[DFT (PBEsol)] chalcopyrite AgInSe2 (I-42d): volume = 27.2 Å³ per atom; vs experimental value: volume 27.27 Å³/atom (diffraction)
[MACE-MPA-0 (machine-learned potential)] Fe2In3 (P-3m1): lowest optical phonon at the zone centre (negative if imaginary) = 76.23 cm⁻¹